Q: What does DFT (PBEsol) give for BaPt$_{4}$B$_{4}$ [#87]?
A: The volume is 13.9 A^3/atom.

Q: What does PET-MAD-S 1.6 (machine-learned potential) give for BeZnGe$_{2}$As$_{4}$ [#121]?
A: The volume is 21.2 A^3/atom.

Task: estimate the DFT (PBEsol) result for Ti6WCo5 [Immm].
Answer: volume 13.1 A^3/atom

Q: What does HSE06 hybrid DFT give for Rb$_{3}$Li$_{3}$Zn$_{2}$CdS$_{6}$ [#22]?
A: The volume is 22.9 A^3/atom.

Q: What does DFT (PBEsol) give for fluorite-type PtSn2 [Fm-3m]?
A: The volume is 22.4 A^3/atom.
In the lab, it shows a volume of 22.25 Å³/atom (diffraction).

Task: estimate the rVV10 result for Ga$_{2}$SeS [#8].
Answer: volume 24.0 A^3/atom

Task: estimate the DFT (PBEsol) result for La$_{4}$CoCl$_{5}$ [#12].
Answer: volume 29.2 A^3/atom

Task: estimate the MACE-MPA-0 (machine-learned potential) result for Pb$_{2}$ZrSnO$_{6}$ [#146].
Answer: volume 14.5 A^3/atom